Computed values

Ag2Bi2ZrO4Se2 (space group I4/mmm) by MACE-MPA-0 (machine-learned potential) → mean atomic volume 17 Å^3/atom
Rb2ZrCl4Br2 (space group I4/m) by HSE06 hybrid DFT → mean atomic volume 33 Å^3/atom
YTiPt (space group P-62m) by SevenNet-l3i5 (machine-learned potential) → mean atomic volume 21 Å^3/atom
Pd3NiS4 (space group P42/m) by r2SCAN meta-GGA → mean atomic volume 17 Å^3/atom
cubic barium fluoride by PBEsol+D3 → mean atomic volume 19 Å^3/atom; vs expt.: volume 19.86 Å³/atom (diffraction)
AgCuIn2Te2S2 (space group Fmm2) by DFT (PBEsol) → mean atomic volume 26 Å^3/atom
Ag2CdSiS4 (space group Pmn21) by PET-OMAD-S+D3(BJ) (machine-learned potential) → mean atomic volume 21 Å^3/atom
ordered Sc3Hf0.5Zr0.5 (space group Pmm2) by r2SCAN meta-GGA → mean atomic volume 24 Å^3/atom